First-principles data

chalcopyrite AgAlS2 (space group I-42d), at 3 GPa / HSE12 / cell volume per atom 20.4 Å^3/atom; vs experiment: AgAlS2 (I-42d) at ambient pressure: volume = 20.80 Å³/atom (diffraction)
ordered Zn0.5Cd0.5S0.5Se0.25Te0.25 (space group Amm2, #38) / Stillinger-Weber (force field) / shear modulus (VRH average) 33.19 GPa / Hill Young's modulus E_H 85.53 GPa / VRH Poisson's ratio 0.289 / longitudinal acoustic velocity (polycrystalline average) 4.645 km/s / aggregate shear-wave velocity V_S 2.532 km/s / elastic Debye temperature θ_D 287.1 K
SnPSe2 (space group P2_1/m, #11) / SevenNet-l3i5 (machine-learned potential) / formation energy -0.18 eV/atom
Ti4O5 (space group I4/m, #87), -1% biaxial strain in the (001) plane / PBEsol / density of states N(E) averaged over approximately E_F ± 0.2 eV 0.408 states/eV per atom / E_strain 3.178 meV atom⁻¹ / direction-averaged in-plane stress σ_ip (positive for tension) -5.289 GPa
V2SSe3 (space group Pmm2) / rVV10 / density of states N(E) averaged over approximately E_F ± 0.4 eV 0.418 states/eV per atom / spin polarization around the Fermi energy -27.06 % / maximum site-projected spin moment 0.918 μB
In2La (space group Cmmm, #65) / SevenNet-l3i5 (machine-learned potential) / bulk elastic modulus 40 GPa
ordered Ba2CaSn0.5Ge0.5Te4 (space group C2/m, #12) / PBEsol / cell volume per atom 35.7 Å^3/atom
AgHF2 (space group P6_3/mmc, #194), +1.6% biaxial strain in the (0001) plane / HSE06 / relative change in the (0001) interplanar spacing -1.858 %
HfBa2OS3 (space group Immm, #71) / SevenNet-0 (machine-learned potential) / lowest zone-centre optic mode frequency (negative when imaginary) 32.02 cm-1
TiTaCa2O6 (space group R3, #146) / MACE-MPA-0 (machine-learned potential) / shear modulus (VRH average) 70.58 GPa / Hill Young's modulus E_H 184.2 GPa / single-crystal elastic constant C11 278.7 GPa / single-crystal elastic constant C12 131.1 GPa / single-crystal elastic constant C13 112.7 GPa / single-crystal elastic constant C33 185.6 GPa
Ag3Cl5 (space group C2/m, #12), +2% uniaxial strain along [010] / HSE06 / density of states N(E) averaged over approximately E_F ± 0.2 eV 0.172 states/eV per atom
LaTaN2O (space group Fmmm) / SCAN / m_e* 0.37 m₀
ordered Si0.5Ge0.375Sn0.125 (space group Pmm2, #25), +4.5% biaxial strain in the (010) plane, other dimensions held / SevenNet-l3i5 (machine-learned potential) / E_strain 37.22 meV atom⁻¹ / direction-averaged in-plane stress σ_ip (positive for tension) 5.087 GPa
VCdZnN3 (space group Cm, #8), on the lattice of ZnCdTaN3 / r2SCAN / average nearest-neighbor distance ⟨d_NN⟩ 1.944 Å / average V-site bond length (4 nearest neighbors) 1.856 Å
ordered LiMg0.5Cd0.5Sb (space group P-4m2, #115) / PBEsol+D3(BJ) / cell volume per atom 22.9 Å^3/atom
TaV4W5 (space group P4/mmm) / PBEsol / density of states N(E) averaged over approximately E_F ± 0.2 eV 0.769 states/eV per atom / shear modulus (VRH average) 71.44 GPa / Hill Young's modulus E_H 196.5 GPa / single-crystal elastic constant C11 391.9 GPa / single-crystal elastic constant C12 192.3 GPa / single-crystal elastic constant C13 199.4 GPa
CdCuLaAs2 (space group P3m1, #156) / LDA (remark: doubtful: the gap is so narrow that the bands may be crossed or inverted) / calculated band gap 0.10 eV
MoYN2 (space group R-3m, #166) / PET-OMAD-S (machine-learned potential) / single-crystal elastic constant C44 175.1 GPa / VRH Poisson's ratio 0.265 / longitudinal acoustic velocity (polycrystalline average) 7.279 km/s / aggregate shear-wave velocity V_S 4.119 km/s / elastic Debye temperature θ_D 604.0 K
CdI2-type SiS2 (space group P-3m1, #164), at 2 GPa / LDA / m_e* 0.33 m₀
GaMnInH6 (space group P312, #149) / HSE06 / maximum site-projected spin moment 1.291 μB
ordered Ti1.5Zr0.5BiP (space group P3m1, #156), on the lattice of Hf3ZrBi2P2 / HSE06 / calculated band gap 0.00 eV
PtRh2Mo (space group Pmm2, #25), +1.5% uniaxial strain along [010] / r2SCAN / cell volume per atom 14.6 Å^3/atom
Mo2W3Nb4 (space group P-3m1, #164) / HSE06 / density of states N(E) averaged over approximately E_F ± 0.2 eV 0.480 states/eV per atom
Ti3Si5Ge (space group C2, #5), -2.25% uniaxial strain along [100] / HSE06 / density of states N(E) averaged over approximately E_F ± 0.2 eV 0.320 states/eV per atom / E_strain 7.722 meV atom⁻¹ / axial stress under uniaxial loading (tensile positive) -7.832 GPa
ordered In0.2Al0.8As0.8Sb0.2 (space group I-4m2, #119) / TASK / m_e* 0.20 m₀
Ni3CoGe2 (space group P3m1, #156) / r2SCAN (remark: doubtful: it includes the strain energy of another functional's geometry) / formation energy -0.17 eV/atom
B19 PdTi (space group Pmma, #51), -2.4% uniaxial strain along [100] / vdW-DF-cx / calculated band gap 0.00 eV
AlAsO4 (space group P1, #1) / MACE-MPA-0 (machine-learned potential) / shear modulus (VRH average) 24.01 GPa / Hill Young's modulus E_H 50.43 GPa / highest Γ-point phonon frequency of the simulation cell 1003 cm-1 / ΔE relative to the C2221 configuration 136.8 meV atom⁻¹ / VRH Poisson's ratio 0.050 / longitudinal acoustic velocity (polycrystalline average) 4.302 km/s
MnMg6As2 (space group P-62m, #189) / PET-OMat-S (machine-learned potential) / bulk elastic modulus 57 GPa
IrLaSbO6 (space group P312, #149) / r2SCAN / cell parameter a 5.304 Å / lattice parameter c 5.164 Å / density 7.244 g/cm3 / average nearest-neighbor distance ⟨d_NN⟩ 2.055 Å
FeLiI4 (space group P2/m, #10), spins alternating (001) planes / HSE06 (remark: doubtful: a label or description may not fit the structure that was computed) / maximum site-projected spin moment 3.893 μB
Ga4Ni5Mn (space group P4/mmm, #123) / HSEsol / cell volume per atom 11.8 Å^3/atom